Simulation summary

Calculations on tetragonal potassium lanthanum chromium oxide (KLaCr2O6) (space group P4/mmm) (at 2 GPa) with PBE yield a lowest zone-centre optic mode frequency (negative when imaginary) of 101.0 cm⁻¹. Calculations on monoclinic ordered CdIn0.5Al1.5O4 (space group Cm) (+3% biaxial strain in the (001) plane) with PBEsol yield a strain energy of 14.32 meV/atom and a half-trace of the in-plane stress tensor (compression negative) of 6.796 GPa. With PET-OMat-S (machine-learned potential), we obtain for monoclinic intermetallic CoNiAl2 (space group P2_1) (-2% uniaxial strain along [100]) a volume per atom of 12.1 A^3/atom. With PBE, we obtain for WFeCu2Sb2 (space group P4mm) (+3% uniaxial strain along [110]) a net spin moment of 0.00 μB/atom. Calculations on Pb2HfTiO6 (space group P4/mmm) (at 4.5 GPa) with PBEsol yield a cell length a of 4.004 Å, a c-axis lattice parameter of 7.925 Å, a ρ_calc of 9.632 g/cc, an avg. NN distance r_NN of 2.122 Å, a minimum distance from Pb to its nearest neighbors of 2.754 Å and a maximum first-shell bond length around lead of 2.880 Å. Calculations on trigonal aluminum oxide (Al2O3) (space group P3_121) with HSE06@PBE yield a calculated band gap E_g of 5.38 eV. Measurements on Al2O3 (α, R-3c) find a band gap of 8.8 eV (300 K). Calculations on monoclinic titanium iridium platinum silicide (Ti2IrPtSi4) (space group Pm) (+1% uniaxial strain along [010], other dimensions held) with PBE yield an avg. NN distance r_NN of 2.412 Å, a minimum distance from Ti to its nearest neighbors of 2.386 Å and a maximum first-shell bond length around titanium of 2.804 Å. Calculations on NiAuSi2 (space group Pmn21) with PET-OMat-S (machine-learned potential) yield a formation energy from the elements of -0.09 eV per atom. Calculations on tetragonal aluminum tantalum oxide (AlTaO4) (space group I-4m2) with MACE-MPA-0 (machine-learned potential) yield an elastic stiffness coefficient c44 of 66.50 GPa, a Poisson's ratio from the Hill-averaged bulk and shear moduli of 0.319, a polycrystalline longitudinal sound velocity of 6.532 km/s, a polycrystalline shear wave velocity of 3.370 km/s and a Debye temperature (elastic) of 493.3 K. With LDA, we obtain for tetragonal lead aluminum niobium oxide (Pb2AlNbO6) (space group P4/mmm) an elastic stiffness coefficient c13 of 125.6 GPa, an elastic stiffness coefficient c33 of 320.5 GPa, an elastic stiffness coefficient c44 of 109.9 GPa, a Poisson's ratio from the Hill-averaged bulk and shear moduli of 0.264, a polycrystalline longitudinal sound velocity of 6.279 km/s and a polycrystalline shear wave velocity of 3.553 km/s. With PBE, we obtain for orthorhombic intermetallic W2Re (space group Fmmm) (+1% biaxial strain in the (001) plane) a calculated band gap E_g of 0.00 eV. With PBE+D3(BJ), we obtain for hexagonal Nb1 S1 Se1 (space group P-6m2) (+3% uniaxial strain along [0001]) a strain energy of 2.650 meV/atom and a longitudinal stress in uniaxial tension (+) or compression (−) of 1.527 GPa. With PET-OMAD-S (machine-learned potential), we obtain for rhombohedral aluminum hydride (AlH3) (space group R-3c) (remark: without LO-TO splitting) a highest phonon wavenumber at q = 0 (without LO–TO splitting) of 1932 cm⁻¹. Calculations on orthorhombic ordered Sc0.75Al0.25N (space group Pmmm) (+0.75% biaxial strain in the (100) plane) with MACE-MPA-0 (machine-learned potential) yield a lowest zone-centre optic mode frequency (negative when imaginary) of -126.5 cm⁻¹. With PBEsol, we obtain for rock-salt ScN (space group Fm-3m) (remark: without LO-TO splitting) a highest phonon wavenumber at q = 0 (without LO–TO splitting) of 303 cm⁻¹. In experiments on ScN (Fm-3m), the highest zone-centre phonon is 340.7 cm⁻¹ (film, spectroscopic ellipsometry). With PBE, we obtain for Al2InN3 (space group P-3m1) (+1% biaxial strain in the (0001) plane) a strain energy of 3.141 meV/atom and a half-trace of the in-plane stress tensor (compression negative) of 5.161 GPa.